Formula	Space group	Case	Functional	Remark	Result	lab value
ZrAs₂	Pnma	-	DFT-PBE	-	density of states within about 0.4 eV of the Fermi level 0.186 states/eV per atom	-
ordered Ga₀.₅Al₀.₅P₀.₅Sb₀.₅	P3m1	-	r²SCANh	-	calculated gap between filled and empty levels 0.130 eV	-
cubic BN	-	-	DFT-PBE	-	volume 6.0 Å³ per atom	volume = 5.91 Å³/atom (diffraction)
MnZnSe₂(112̄0) surface	P3m1	6.1-Å-thick slab	PET-OMat-S (machine-learned potential)	-	surface energy 0.33 J/m²	-
zinc-blende AlN(1 1 0) surface	-	7.7-Å-thick slab	DFT-r2SCAN	-	mean distance to the nearest neighbour 1.836 Å; distance between the film's outermost nuclei 6.141 Å; shortest distance between two atoms 1.779 Å	-
theta-Al₂O₃(1 0 0) surface	-	11.6-Å-thick slab	PW91	-	ionization potential 7.12 eV	-
MoCoSi(0 0 1) surface	Pnma	10.4-Å-thick slab	DFT-PBE	-	work function 4.43 eV	-
La₃InC	Pm3̄m	neutral C vacancy, pure-element reservoirs, 40-atom supercell	DFT-PBE	doubtful: it includes the strain energy of another functional's geometry	defect formation energy 0.07 eV	-
Mg₃ZnSO₃	Amm2	-	DFT-PBEsol	doubtful	hole mass (harmonic mean over directions) 0.530 m_e	-
NbMoCr₂Al₂C₂	P3m1	neutral C vacancy (next to 3 Cr and 3 Mo), 32-site supercell	DFT (LDA)	-	mean outward shift of the defect site's first shell of neighbours -0.086 Å; largest shift of a host atom 0.094 Å	-
GeSi₃C₃Sn	P3m1	-	DFT-PBE	-	volume 14.3 Å³ per atom	-
Ti2CN	P4/mmm	-	DFT-PBEsol	-	volume 9.6 Å³ per atom	-
GaAlSb2	R3m	(11-20) surface, 8.7 Å film	PBE+D3	doubtful: it includes the strain energy of another functional's geometry	surface energy 0.66 J/m²	-
WP	-	(100) film, thickness t ≈ 8 Å	DFT-PBEsol	-	calculated band gap 0.00 eV	-
Ge₃CSi₁₂	Pm	-	DFT-PBEsol	-	mean distance from Ge to its 4 nearest neighbours 2.382 Å; mean distance from C to its 4 nearest neighbours 2.066 Å	-
bcc Fe	Im-3m	(110) surface, 4.0 Å film	optB88-vdW	doubtful: it includes the strain energy of another functional's geometry	surface energy 2.80 J/m²	Fe (Im-3m): mean surface energy = 2.1 J/m² (generally measured just below the melting point)
CaF₂	Fm3̄m	neutral Ca vacancy, 24-site supercell	WC	-	net spin moment of the cell 2 μB; largest spin moment on one atom 0.191 μB	-
chalcopyrite GaP₀.₅As₀.₅	-	-	DFT-r2SCAN	-	calculated band gap 1.69 eV	GaP0.5As0.5 (alloy, F-43m): band gap = 2.0 eV (300 K)
ordered NiGe₀.₅Si₀.₅(0 1 0) surface	Pmn2₁	10.7-Å-thick slab	DFT-PBE	-	work function 4.64 eV	-
Fe₄RhCo₃	P4/mmm	neutral Rh vacancy, 32-site supercell	DFT-PBEsol	-	density of states within about 0.4 eV of the Fermi level 0.734 states/eV per atom; spin polarisation near the Fermi level -50.67 %; net spin moment of the cell 68.46 μB; largest spin moment on one atom 2.846 μB	-
rock-salt CsCl	Fm-3m	(001) surface, 7.1 Å film	PW91	doubtful: it includes the strain energy of another functional's geometry	surface energy 0.09 J/m²	-
AgCuSn(0 0 1) surface	I4/mmm	6.6-Å-thick slab	DFT-r2SCAN	doubtful	density of states within about 0.2 eV of the Fermi level 0.389 states/eV per atom	-
CdTeMoO₆	P4̄2₁m	sheet, number of layers: 2	SCAN	-	mean electron mass 1.09 electron masses	-
ordered Sc₀.₅Al₀.₅N(1 1 0) surface	P4/mmm	6.4-Å-thick slab	DFT-r2SCAN	-	ionization potential 3.71 eV	-
Cs2NiO2	I4/mmm	Ga substituting for Ni, 1 in 5	DFT (LDA)	-	net spin moment of the cell 7 μB; largest spin moment on one atom 1.052 μB	-
ordered Hf₀.₂₅Zr₀.₇₅O₂	Pmm2	neutral Zr vacancy (site 1 of 2), pure-element reservoirs, 24-atom supercell	MACE-MPA-0+D3(BJ) (machine-learned potential)	-	defect formation energy 15.80 eV	-
Nb3MoCN2	I4mm	neutral N-on-C antisite, 35-atom cell	DFT-r2SCAN	-	density of states within about 0.4 eV of the Fermi level 0.432 states/eV per atom	-
ordered PbSn₀.₅Si₀.₅O₃	R3̄	-	MS2	-	hole mass (harmonic mean over directions) 0.674 m_e	-
CdAs₂O₆(112̄0) surface	P3̄1m	7.3-Å-thick slab	AM05	-	ionization potential 7.43 eV	-
Sc₂GaN₃(101̄0) surface	P3̄m1	5.4-Å-thick slab	DFT-PBEsol	-	calculated band gap 1.97 eV	-
C15 TaV2	Fd-3m	W substituting for Ta, 1 in 8	DFT-PBEsol	-	lattice constant a 7.035 Å; mean distance from the doped site to its 16 nearest neighbours 2.936 Å; change in volume per atom -0.681 %	-
ordered Cd₀.₅Zn₀.₅O(112̄0) surface	P3m1	10.1-Å-thick slab	HSE06+D3(BJ)	-	calculated band gap 2.02 eV	-